DFT results

MACE-MPA-0 (machine-learned potential) run on Mg3SiTe in Pmmm (remark: without LO-TO splitting) finished: ω_max(Γ) = 472 cm⁻¹
rev-vdW-DF2 run on LiSbO2 in P4mm, -1.6% uniaxial deformation along [110] finished: average Poisson strain = 1.092 %
PBE+D3(BJ) run on AgAuS in Cmcm finished: ΔHf = 0.03 eV per atom
MACE-MPA-0 (machine-learned potential) run on MgZn2O3 in C2/m, biaxially strained by -0.75% in the (001) plane finished: volume per atom = 9.9 Å3/atom
revPBE run on PbSnO2, free-standing 2D crystal, +0.75% uniaxial strain along the shortest lattice vector finished: energy relative to the unstrained structure = -0.004 meV per atom, in-plane uniaxial stress (+ tensile, − compressive) = -0.002 N/m
GGA-PBEsol run on ordered AlP0.5As0.5 in Cm finished: mh* (harmonic average over directions) = 0.283 m_e
SevenNet-0 (machine-learned potential) run on TiNiZn2 in P4/mmm (remark: doubtful: it relaxed to a cell whose proportions differ from the given one's by over 8%) finished: stiffness matrix element C44 = 74.75 GPa, νH = 0.391, aggregate compressional wave velocity VP = 5.018 km s⁻¹, vt (polycrystal) = 2.122 km s⁻¹, Debye temperature from elastic constants = 298.6 K
PBE+U run on LiMn3O6 in Cm finished: volume per atom = 10.1 Å3/atom
GGA-PBE run on C5Si9 in R3m finished: D(E) averaged from about 0.4 eV below to about 0.4 eV above EF = 0.226 states/eV per atom
PET-OMat-S (machine-learned potential) run on MgTaNbO6 in P-421m, biaxially strained by -1.2% in the (001) plane finished: energy relative to the unstrained structure = 3.255 meV per atom, mean in-plane stress (negative in compression) = -3.722 GPa
MACE-MPA-0 (machine-learned potential) run on CuZn4 in C2/m, +1% uniaxial deformation along [100] finished: volume per atom = 14.0 Å3/atom
r²SCAN run on tetragonal SrSnO3 in I4/mcm finished: volume per atom = 13.3 Å3/atom [lab value: SrSnO3 (Pnma): volume 13.07 Å³/atom (diffraction)]
LAK run on ordered Ta1.5Nb1.5Si in R32 finished: D(E) averaged from about 0.2 eV below to about 0.2 eV above EF = 1.066 states/eV per atom
PET-OMat-S (machine-learned potential) run on PtCoSi2 in Pmc21, +2.4% uniaxial deformation along [100] finished: volume per atom = 13.5 Å3/atom
GGA-PBE run on ordered InP0.4As0.6 in Imm2 finished: volume per atom = 28.3 Å3/atom
PET-MAD-S 1.6 (machine-learned potential) run on TiTa2NbN4 in R3m finished: minimum optical phonon frequency ω_min at the Γ point (imaginary modes negative) = 98.11 cm⁻¹
GGA-PBE run on PbSi5C6 in P3m1 finished: crystal density = 4.963 g/cm³, mean nearest-neighbour distance = 1.909 Å, lattice parameter a = 3.197 Å, lattice parameter c = 15.86 Å, average of the 4 shortest interatomic distances from the Pb site = 2.183 Å
SevenNet-l3i5 (machine-learned potential) run on Ru3CoAl6 in P3m1 finished: bulk modulus = 136 GPa
MACE-MPA-0 (machine-learned potential) run on GeSc2SeTe3 in Imm2, biaxially strained by +3% in the (100) plane finished: energy relative to the unstrained structure = 12.52 meV per atom, mean in-plane stress (negative in compression) = 2.167 GPa
r²SCAN run on ordered Ta0.5Nb0.5P in Pmm2, Pmm2 ordered phase, 25% dissimilar pairs finished: lattice parameter a = 3.327 Å, unit-cell edge length b = 3.332 Å, lattice parameter c = 22.87 Å, crystal density = 8.800 g/cm³, mean nearest-neighbour distance = 2.532 Å
GGA-PBE run on Na2LiS3 in Amm2 finished: volume per atom = 21.1 Å3/atom
PBE+D3(BJ) run on InSn in P63/mmc, biaxially strained by +1% in the (11-20) plane finished: minimum optical phonon frequency ω_min at the Γ point (imaginary modes negative) = 70.24 cm⁻¹
HSE run on ordered Ge2PBr0.5Cl0.5, free-standing 2D crystal (remark: doubtful) finished: conduction band minimum below the vacuum level = 4.02 eV
r2SCAN+rVV10 run on YSc2N3 in P-3m1 finished: mh* (harmonic average over directions) = 0.359 m_e, GH = 150.4 GPa, Young's modulus (Voigt–Reuss–Hill average) = 360.0 GPa, stiffness matrix element C11 = 395.9 GPa, stiffness matrix element C12 = 101.4 GPa